Calculated properties

Ir2Pt2Cu [R-3m] was studied in r2SCAN, where its ΔEf equals -0.06 eV per atom.
Within r2SCAN+D4, Bi6MoO9Cl6 [P21/m] is found to have a bulk modulus of 56 GPa.
Within r2SCAN, the (101) facet of NaHfPd6 [P4/mmm] is found to have a surface energy γ of 1.55 J/m2.
Cu2ZnTiS4 [I-42m] was studied in HSE06, where its theoretical direct band gap equals 1.89 eV and its mass density equals 3.98 g/cm³.
Within r2SCAN+rVV10, In3AlN4 [I-42m] is found to have a total magnetic moment per atom of 0.00 μB/atom.
CuGeP14 [P-1] was studied in r2SCAN, where its cell volume per atom equals 22.6 Å³/atom.
Within r2SCAN, Ti4Au4C3 [R-3m] is found to have a bulk modulus of 174 GPa.
Within r2SCAN+rVV10, the (20-1) surface of Sc5Se5S3 [P21] is found to have a surface energy γ of 0.55 J/m2.
TlGa12As13 [R3] was studied in r2SCAN, where its ε_inf equals 12.45, its frequency of the lowest-lying optic mode at the zone centre equals 54 cm⁻¹ and its highest optical phonon frequency for q → 0 including the nonanalytic term equals 282 cm⁻¹.
Within r2SCAN, the (111) facet of Nd2Ir2O7 [Cmc21] (remark: perhaps lowered by a distortion) is found to have a surface energy γ of 0.96 J/m2.
Within r2SCAN, Ba6Ga10Al2O23(O2) [C2] is found to have a ΔEf of -2.51 eV per atom.
Sr2SnSiN4 [P21] was studied in r2SCAN, where its ΔEf equals -0.89 eV per atom.
MgHf2Ti3N6 [C2/m] was studied in r2SCAN, where its bulk modulus equals 263 GPa.
P3O6N [P-62c] was studied in r2SCAN, where its cell volume per atom equals 11.3 Å³/atom.
Within DD-r2SCANH, Al4SiC4 [Pmmn] is found to have an Eg^dir − Eg (DD-r2SCANH) of 0.08 eV.
Within HSE06, Ag12Cd6Sn4MoSiTe12Se12 [C2] is found to have a theoretical electronic band gap of 0.56 eV.
Cd2ZnBeTe4 [I-42m] was studied in HSE06+D3, where its total magnetic moment per atom equals 0.00 μB/atom.
Within r2SCAN, the (100) surface of CuGa5O8 [F-43m] is found to have an E_vac − EF of 3.76 eV.
Within r2SCAN, CsZr18Se20 [Pmm2] is found to have a total magnetic moment per atom of 0.00 μB/atom.
Within a fit to the RPA's screening (on r2SCAN's bands), PbCd7Cl12F6 [P312] is found to have a range-separation parameter of the model dielectric function of 1.30 Å⁻¹.
perovskite LaRhO3 was studied in HSE06, where its theoretical electronic band gap equals 2.15 eV. Measurements on LaRhO3 (Pnma) find a band gap of 1.6 eV (perovskite, approximate value).
Within r2SCAN, thortveitite-type In2Ge2O7 [C2/m] is found to have a total magnetic moment per atom of 0.00 μB/atom.
Within r2SCAN, wurtzite ZnS [P63mc] is found to have a shear modulus G of 35 GPa and a Young's modulus of 92 GPa. As measured, it has a shear modulus of 33.3 GPa (single crystal) and a Young's modulus of 87.3 GPa (single crystal).
SrMgTe2 [R-3m] was studied in DD-r2SCANH with spin-orbit coupling, where its theoretical electronic band gap equals 2.73 eV.
The (100) facet of Lu2Ge2O7 [Pnma] was studied in r2SCAN, where its surface energy γ equals 0.99 J/m2.
CsLa2AgSe4 [Cmcm] (elements: metals) was studied in r2SCAN, where its formation energy of the most stable exchange antisite pair equals 2.28 eV.
Mn12Al14Pb3 [P4/mmm] was studied in r2SCAN, where its cell volume per atom equals 16.2 Å³/atom.
The (013) facet of Zr3As2 [Pnma] was studied in r2SCAN, where its E_vac − EF equals 3.68 eV.
Within r2SCAN, Hf9AlSi4 [Fmmm] is found to have a mass density of 11.19 g/cm³, an energy above the convex hull of competing phases of 36 meV per atom, an energy of cohesion of 6.39 eV per atom and a DOS(EF) of 0.36 per eV per atom.
Within r2SCAN, the (01-15) facet of Zr3Re5Os [R-3] is found to have a surface energy γ of 3.05 J/m2.
Within r2SCAN, Lu2Co2O7 [Fd-3m] is found to have a bulk modulus of 221 GPa.
The (111) facet of TaTe2I2 [C2/m] was studied in r2SCAN+rVV10, where its surface energy γ equals 0.18 J/m2.